Benchmark for Mn13Al4Sb2Si2O28 (C2/m)

Volume: expt.: 11.74 Å³/atom (diffraction) | calculated: r2SCAN+U 11.66 Å³/atom